First-principles data

boron carbide (B13C2), neutral antisite carbon on the boron sublattice (C(B)) (next to 5 B and 1 C), 30-atom cell, C-rich growth conditions / SevenNet-0 (machine-learned potential) / defect formation enthalpy ΔH_f: 1.1 eV
titanium oxybromide, sheet / r2SCAN meta-GGA / work function: 4.8 eV
ordered Sr2Mg0.5Zn0.5N2(100) surface (Cmmm), 10.8 Å thin film / r2SCAN meta-GGA / surface energy γ: 0.5 J/m2
BN (Fmm2), sheet, 5 layers / non-SCC DFTB+LJ (tight binding) / calculated E_g: 3.8 eV [experimental value: BN (hexagonal, P63/mmc): band gap = 5.9 eV (monolayer, 298 K, approximate value)]
wurtzite AlN (P63mc), (10-10) surface, 13.6 Å film / HSE06@PBE / E_vac − E_VBM: 6.5 eV [experimental value: AlN (P63mc): ionisation energy = 9.5 eV (air-exposed epitaxial film, unchanged after sputter and anneal, synchrotron ARUPS)]
ordered Hf0.5Zr0.5O2 (P-421m) / r2SCAN meta-GGA / lattice parameter a: 4.853 Å / lattice constant c: 6.478 Å / density: 7.265 g cm⁻³ / mean NN distance: 2.092 Å / shortest interatomic distance d_min: 2.090 Å
WMoSe4 (Pmmn), sheet, 3 layers / GGA-PBE / calculated E_g: 1.0 eV [experimental value: Mo0.5W0.5Se2 (monolayer, P63/mmc): optical gap = 1.57 eV (monolayer, 300 K, photoluminescence)]
YSc4N5 (I4/mmm), (110) surface, 6.9 Å film / PW91 (remark: doubtful: it includes the strain energy of another functional's geometry) / surface energy γ: 1.1 J/m2
MnHg2S3 (I-4m2), thallium incorporated on the mercury sublattice (Tl(Hg)), 1/8 substitution / r2SCAN meta-GGA (remark: doubtful: it includes the strain energy of another functional's geometry) / substitution energy: 0.4 eV
SnWO4 (I41md), (110) surface, 4.8 Å film / r2SCAN meta-GGA (remark: doubtful: the cells may differ in a second way, such as a distortion that only some of them made, so their differences needn't come from the stated change) / E_vac − E_VBM: 6.5 eV
PdNiGeSi(110) surface (Pmm2), 4.6 Å thin film / r2SCAN meta-GGA (remark: doubtful: it includes the strain energy of another functional's geometry) / surface energy γ: 0.8 J/m2
AlVTe4 (P2/m) / PBE+D3(BJ) / formation energy: -0.2 eV/atom
AgAlO2 (Pna21), (010) surface, 10.3 Å film / r2SCAN meta-GGA / surface energy γ: 1.6 J/m2
tin disulfide(001) surface (Fd-3m), 10.5 Å thin film / PET-MAD-S 1.6 (machine-learned potential) / surface energy γ: 0.4 J/m2
BiSbTe3 (P2/m), sheet, thickness of 3 layers / r²SCAN+rVV10+SOC (remark: doubtful: it includes the strain energy of another functional's geometry) / cleavage energy E_cl: 0.3 J/m2
InPb(010) surface (C2/m), 3.4 Å thin film / GGA-PBEsol / mean NN distance: 3.149 Å / slab thickness between the outermost nuclei: 1.400 Å / shortest interatomic distance d_min: 3.142 Å
HfSSe (P3m1), sheet, 2 layers / GGA-PBE (remark: doubtful) / E_vac − E_VBM: 6.0 eV
In2AlN3(100) surface (Cmc21), 15.3 Å thin film / GGA-PBEsol / E_vac − E_VBM: 5.3 eV
TiW(001) surface (P21/m), 20.5 Å thin film / GGA-PBEsol / mean NN distance: 2.647 Å / slab thickness between the outermost nuclei: 18.98 Å / shortest interatomic distance d_min: 2.531 Å
Al4AsP2Sb (Amm2) / GGA-PBEsol / CBM effective mass: 0.28 m₀
Sr2PdO3 (Immm) / GGA-PBE / calculated occupied-unoccupied gap: 0.172 eV
MoW3 (I4/mmm), under +1% of biaxial strain in the (001) plane / GGA-PBEsol / lattice parameter a: 4.494 Å / lattice constant c: 6.244 Å
BaTeS2(100) surface (P-421m), 10.8 Å thin film / HSE06@PBE / calculated E_g: 1.8 eV
Sn2SSe (Pmn21), (100) surface, 4.1 Å film / r2SCAN meta-GGA / electron affinity (EA): 3.9 eV